DFT results

crystal	space group	system	experiment	functional	result
ordered Hg0.5Zn0.5S	P3m1	-	-	Stillinger-Weber (force field)	c44 22.94 GPa; Poisson's ratio (Voigt–Reuss–Hill average) 0.354; polycrystalline longitudinal sound velocity 4.499 km s⁻¹; speed of sound (shear waves, polycrystal) 2.139 km s⁻¹; Θ_D (elastic) 254.5 K
sudburyite (PdSb)	P63/mmc	-	-	MACE-MPA-0 (machine-learned potential)	c44 35.22 GPa; Poisson's ratio (Voigt–Reuss–Hill average) 0.373; polycrystalline longitudinal sound velocity 3.920 km s⁻¹; speed of sound (shear waves, polycrystal) 1.763 km s⁻¹; Θ_D (elastic) 214.1 K
TiNbTaAl5	P4/mmm	-	-	GGA-PBEsol	c44 98.20 GPa; Poisson's ratio (Voigt–Reuss–Hill average) 0.260
Ru2Ti3	I4/mmm	-	-	MACE-MPA-0 (machine-learned potential)	c44 69.48 GPa; Poisson's ratio (Voigt–Reuss–Hill average) 0.298; polycrystalline longitudinal sound velocity 6.357 km s⁻¹; speed of sound (shear waves, polycrystal) 3.412 km s⁻¹; Θ_D (elastic) 461.4 K
fluorite-type AuIn2	-	-	Debye temperature 187 K	GGA-PBEsol	c44 23.89 GPa; Poisson's ratio (Voigt–Reuss–Hill average) 0.359; polycrystalline longitudinal sound velocity 3.099 km s⁻¹; speed of sound (shear waves, polycrystal) 1.455 km s⁻¹; Θ_D (elastic) 170.6 K
ordered In0.25Al0.75Sb0.5As0.5	P-4m2	-	-	PET-OMAD-S (machine-learned potential)	c44 37.32 GPa; Poisson's ratio (Voigt–Reuss–Hill average) 0.273; empirical-model Hv 4.347 GPa; polycrystalline longitudinal sound velocity 4.532 km s⁻¹; speed of sound (shear waves, polycrystal) 2.533 km s⁻¹; Θ_D (elastic) 279.0 K
MoCo2Ag	P4/mmm	-	-	MACE-MPA-0 (machine-learned potential)	c44 102.8 GPa; Poisson's ratio (Voigt–Reuss–Hill average) 0.326; polycrystalline longitudinal sound velocity 5.254 km s⁻¹; speed of sound (shear waves, polycrystal) 2.671 km s⁻¹; Θ_D (elastic) 374.2 K
PbAg2S2	P-3m1	-	-	PET-OMat-S (machine-learned potential)	c44 19.90 GPa; Poisson's ratio (Voigt–Reuss–Hill average) 0.354; polycrystalline longitudinal sound velocity 3.307 km s⁻¹; speed of sound (shear waves, polycrystal) 1.574 km s⁻¹; Θ_D (elastic) 186.2 K
rock-salt YS	Fm-3m	-	C44 30 GPa, Poisson's ratio 0.284 (NaCl type, polycrystal), longitudinal speed of sound 5.794 km/s (NaCl type, polycrystal), transverse speed of sound 3.18 km/s (from the elastic constants, on a single crystal)	GGA-PBEsol	c44 23.79 GPa; direction-averaged Drude plasma frequency 6.950 eV; (ρλ)_avg over directions 9.756 10⁻¹⁶ Ω m²; Poisson's ratio (Voigt–Reuss–Hill average) 0.302; polycrystalline longitudinal sound velocity 5.819 km s⁻¹; speed of sound (shear waves, polycrystal) 3.099 km s⁻¹
Pb2SnSSe2	I4mm	-	-	GGA-PBEsol	c44 16.34 GPa; Poisson's ratio (Voigt–Reuss–Hill average) 0.271; polycrystalline longitudinal sound velocity 3.577 km s⁻¹; speed of sound (shear waves, polycrystal) 2.004 km s⁻¹; Θ_D (elastic) 221.9 K
α-Ti	-	at a pressure of 15 GPa	Ti (P63/mmc) at ambient pressure: Poisson's ratio 0.34 (>99% purity), longitudinal speed of sound 6130 m/s (293 K), transverse speed of sound 3125 m/s (298 K); Ti (hcp, P63/mmc) at ambient pressure: C44 47 GPa (single crystal); Ti (α, A3, P63/mmc) at ambient pressure: Debye temperature 415 K	PET-OMAD-S (machine-learned potential)	c44 33.97 GPa; Poisson's ratio (Voigt–Reuss–Hill average) 0.419; polycrystalline longitudinal sound velocity 5.986 km s⁻¹; speed of sound (shear waves, polycrystal) 2.231 km s⁻¹; Θ_D (elastic) 306.3 K
TiNbC2	P-3m1	-	-	MACE-MPA-0 (machine-learned potential)	c44 107.5 GPa; Poisson's ratio (Voigt–Reuss–Hill average) 0.305; polycrystalline longitudinal sound velocity 8.259 km s⁻¹; speed of sound (shear waves, polycrystal) 4.373 km s⁻¹; Θ_D (elastic) 648.7 K
HfVWC2	R3m	-	-	MACE-MPA-0 (machine-learned potential)	c44 81.58 GPa; Poisson's ratio (Voigt–Reuss–Hill average) 0.333; polycrystalline longitudinal sound velocity 5.691 km s⁻¹; speed of sound (shear waves, polycrystal) 2.850 km s⁻¹; Θ_D (elastic) 415.3 K
rocksalt ZrC	-	-	C44 160 GPa (roughly, at room temperature, from phonon dispersion curves), Poisson's ratio 0.19 (cubic), longitudinal speed of sound 8.24 km/s (298 K), Debye temperature 587 K (diffraction)	GGA-PBEsol	c44 154.7 GPa; Poisson's ratio (Voigt–Reuss–Hill average) 0.210; polycrystalline longitudinal sound velocity 8.293 km s⁻¹; speed of sound (shear waves, polycrystal) 5.024 km s⁻¹; Θ_D (elastic) 708.3 K
ZnIn2	Fm-3m	-	-	r2SCAN meta-GGA	c44 14.33 GPa; direction-averaged Drude plasma frequency 8.604 eV; (ρλ)_avg over directions 9.372 10⁻¹⁶ Ω m²; Poisson's ratio (Voigt–Reuss–Hill average) 0.362; polycrystalline longitudinal sound velocity 3.165 km s⁻¹; speed of sound (shear waves, polycrystal) 1.471 km s⁻¹
bcc K	-	-	C44 1.88 GPa (single crystal, 298 K, adiabatic), Poisson's ratio 0.35 (bcc)	GGA-PBEsol	c44 2.91 GPa; Poisson's ratio (Voigt–Reuss–Hill average) 0.339
HgS	P63mc	-	HgS (cinnabar, P3121): longitudinal speed of sound 2.4 km/s, transverse speed of sound 1.27 km/s; HgS (phase not stated): Debye temperature 152 K (calorimetric, extrapolated to 0 K)	PET-OMAD-S (machine-learned potential)	c44 11.39 GPa; Poisson's ratio (Voigt–Reuss–Hill average) 0.394; polycrystalline longitudinal sound velocity 3.168 km s⁻¹; speed of sound (shear waves, polycrystal) 1.324 km s⁻¹; Θ_D (elastic) 151.9 K
LaZn	Pm-3m	-	-	GGA-PBEsol	c44 39.37 GPa; Poisson's ratio (Voigt–Reuss–Hill average) 0.284; polycrystalline longitudinal sound velocity 3.633 km s⁻¹; speed of sound (shear waves, polycrystal) 1.995 km s⁻¹; Θ_D (elastic) 226.2 K
defect chalcopyrite ZnGa2Te4	I-4	-	-	PET-OMAD-S (machine-learned potential)	c44 27.83 GPa; Poisson's ratio (Voigt–Reuss–Hill average) 0.240; polycrystalline longitudinal sound velocity 3.241 km s⁻¹; speed of sound (shear waves, polycrystal) 1.895 km s⁻¹; Θ_D (elastic) 202.4 K
CaMg2Bi2	P-3m1	-	-	PET-OMAD-S (machine-learned potential)	c44 25.98 GPa; Poisson's ratio (Voigt–Reuss–Hill average) 0.225; polycrystalline longitudinal sound velocity 3.430 km s⁻¹; speed of sound (shear waves, polycrystal) 2.044 km s⁻¹; Θ_D (elastic) 218.1 K
Pb2SnSTe2	P-3m1	-	-	PET-OMAD-S (machine-learned potential)	c44 43.12 GPa; Poisson's ratio (Voigt–Reuss–Hill average) 0.293; polycrystalline longitudinal sound velocity 3.176 km s⁻¹; speed of sound (shear waves, polycrystal) 1.720 km s⁻¹; Θ_D (elastic) 183.9 K
AuAg2Sn	P-6m2	-	-	GGA-PBEsol	c44 10.35 GPa; direction-averaged Drude plasma frequency 8.256 eV; Drude ħω_p (ab-plane component) 8.679 eV; c-axis Drude plasma frequency 7.337 eV; (ρλ)_avg over directions 9.222 10⁻¹⁶ Ω m²; (ρλ)_ab 8.214 10⁻¹⁶ Ω m²
GaAl2BN4	I-42m	-	-	PET-MAD-S 1.6+D3(BJ) (machine-learned potential)	c44 208.8 GPa; Poisson's ratio (Voigt–Reuss–Hill average) 0.228; empirical-model Hv 22.89 GPa; polycrystalline longitudinal sound velocity 10.02 km s⁻¹; speed of sound (shear waves, polycrystal) 5.952 km s⁻¹; Θ_D (elastic) 935.0 K
AlB2As3	I-4m2	-	-	PET-MAD-S 1.6 (machine-learned potential)	c44 94.92 GPa; Poisson's ratio (Voigt–Reuss–Hill average) 0.190; empirical-model Hv 11.66 GPa; polycrystalline longitudinal sound velocity 6.640 km s⁻¹; speed of sound (shear waves, polycrystal) 4.108 km s⁻¹; Θ_D (elastic) 529.5 K
AuAl2	Fm-3m	using the PtAl2 cell parameters	unstrained AuAl2 (CaF2 type, Fm-3m): Debye temperature 297 K (calorimetric, from 1.4-4.2 K heat capacity, low-temperature calorimetry)	GGA-PBEsol	c44 54.58 GPa; Poisson's ratio (Voigt–Reuss–Hill average) 0.366; polycrystalline longitudinal sound velocity 5.017 km s⁻¹; speed of sound (shear waves, polycrystal) 2.303 km s⁻¹; Θ_D (elastic) 300.2 K
HfSiC2	P3m1	-	-	SevenNet-0 (machine-learned potential)	c44 56.10 GPa; Poisson's ratio (Voigt–Reuss–Hill average) 0.342; polycrystalline longitudinal sound velocity 6.237 km s⁻¹; speed of sound (shear waves, polycrystal) 3.059 km s⁻¹; Θ_D (elastic) 436.1 K
HfZrTiN3	I4mm	-	-	PET-OMat-S (machine-learned potential)	c44 109.0 GPa; Poisson's ratio (Voigt–Reuss–Hill average) 0.266; polycrystalline longitudinal sound velocity 7.003 km s⁻¹; speed of sound (shear waves, polycrystal) 3.954 km s⁻¹; Θ_D (elastic) 583.8 K
ordered HgSe0.5Te0.5	R3m	-	-	GGA-PBEsol	c44 11.99 GPa; Poisson's ratio (Voigt–Reuss–Hill average) 0.363; polycrystalline longitudinal sound velocity 2.843 km s⁻¹; speed of sound (shear waves, polycrystal) 1.318 km s⁻¹; Θ_D (elastic) 139.5 K
chalcopyrite LiInTe2	I-42d	-	-	PET-OMAD-S (machine-learned potential)	c44 16.00 GPa; Poisson's ratio (Voigt–Reuss–Hill average) 0.307; polycrystalline longitudinal sound velocity 2.974 km s⁻¹; speed of sound (shear waves, polycrystal) 1.571 km s⁻¹; Θ_D (elastic) 164.0 K
Ge5Si	I-4m2	-	-	PET-OMAD-S (machine-learned potential)	c44 52.33 GPa; Poisson's ratio (Voigt–Reuss–Hill average) 0.246; empirical-model Hv 6.334 GPa; polycrystalline longitudinal sound velocity 5.055 km s⁻¹; speed of sound (shear waves, polycrystal) 2.935 km s⁻¹; Θ_D (elastic) 344.8 K
WMoB	P3m1	-	-	PET-OMat-S (machine-learned potential)	c44 123.3 GPa; Poisson's ratio (Voigt–Reuss–Hill average) 0.295; polycrystalline longitudinal sound velocity 5.865 km s⁻¹; speed of sound (shear waves, polycrystal) 3.162 km s⁻¹; Θ_D (elastic) 447.1 K
CsCl-type CsBr	-	at a pressure of 4 GPa	CsBr (CsCl structure, Pm-3m) at ambient pressure: Poisson's ratio 0.266 (polycrystal, 298 K, Voigt-Reuss-Hill average of single-crystal constants, from single-crystal elastic constants); CsBr (CsCl type, Pm-3m) at ambient pressure: C44 7.5 GPa (single crystal, 298 K), longitudinal speed of sound 2.491 km/s (single crystal, 286 K, Hill average of single-crystal constants, ultrasonic pulse), transverse speed of sound 1.413 km/s (single crystal, 286 K, Hill average of single-crystal constants, ultrasonic pulse), Debye temperature 130 K (calorimetric)	GGA-PBEsol	c44 22.15 GPa; Poisson's ratio (Voigt–Reuss–Hill average) 0.284; polycrystalline longitudinal sound velocity 3.280 km s⁻¹; speed of sound (shear waves, polycrystal) 1.801 km s⁻¹; Θ_D (elastic) 187.3 K